Simulation summary

FeZr₃Ru₂Te₃ (Imm2) | r2SCAN+rVV10 | V/N: 19.9 Å3/atom
Hf₃N₄ (C2/m) | DFT (r2SCAN) | V/N: 13.1 Å3/atom [experimental value: Hf3N4 (I-43d): volume = 10.75 Å³/atom (diffraction)]
Na₄Rh₂As₄F (P4/mnc) | r2SCAN+rVV10 | V/N: 18.2 Å3/atom
Y₆Pd₁₆Al₇ (Fm3̄m) | DFT (r2SCAN) | V/N: 17.3 Å3/atom
BiMg₂SbAs₂Br₄ (R3m) | HSE06+D3 | V/N: 27.4 Å3/atom
Cs₃Ag₃Sb₂ (R3̄m) | r2SCAN+rVV10 | V/N: 36.2 Å3/atom
InZr₂AsTe₂ (P3̄m1) | r2SCAN+rVV10 | V/N: 25.8 Å3/atom
BaRh₂Se₄ (Pmmn) | r2SCAN+rVV10 | V/N: 25.1 Å3/atom
ZnP₃Cl₂ (P2) | DFT (r2SCAN) | V/N: 26.1 Å3/atom
Ga8O11F2 (C2/m) | r2SCAN+rVV10 | V/N: 11.6 Å3/atom
In2Hf7N8 (P-3m1) | DFT (r2SCAN) | V/N: 13.5 Å3/atom
pašavaite (Pd₃Pb₂Te₂) | r2SCAN+rVV10 | V/N: 23.6 Å3/atom [experimental value: volume = 23.04 Å³/atom (diffraction)]
SrLa₂Ni₂B₂ON₂ (I4/mmm) | r2SCAN+rVV10 | V/N: 13.8 Å3/atom
InHf₃S₆ (P3̄1m) | DFT (r2SCAN) | V/N: 26.6 Å3/atom
IrGe (Pnma) | DFT-PBEsol | V/N: 15.4 Å3/atom [experimental value: volume = 15.37 Å³/atom (diffraction)]
SrSO₄ (I4₁/a) | DFT (r2SCAN) | V/N: 12.8 Å3/atom [experimental value: SrSO4 (Pnma): volume = 12.79 Å³/atom (diffraction)]
stannite Cu2ZnSiTe4 (I-42m) | hybrid DFT (HSE06) | V/N: 26.9 Å3/atom
CuBeAl₂GeAs₃S₂ (C222) | DFT (r2SCAN) | V/N: 19.8 Å3/atom
Mo₂GaB₂ (Pmmn) | revTPSS | V/N: 11.0 Å3/atom
ZrTe (R3̄m) | DFT (r2SCAN) | V/N: 29.0 Å3/atom [experimental value: ZrTe (P-6m2): volume = 23.63 Å³/atom (diffraction)]
LaCo2B2 (I4/mmm) | DFT (r2SCAN) | V/N: 13.2 Å3/atom
Bi₄Ge₄O₁₀(BO₄)(AsO₄) (P1̄) | hybrid DFT (HSE06) | V/N: 14.7 Å3/atom
AgNiO₂ (Cm) | DFT (r2SCAN) | V/N: 12.1 Å3/atom [experimental value: AgNiO2 (R-3m): volume = 11.45 Å³/atom (diffraction)]
YTi₃TaN₅ (Pmmn) | DFT-PBEsol | V/N: 10.6 Å3/atom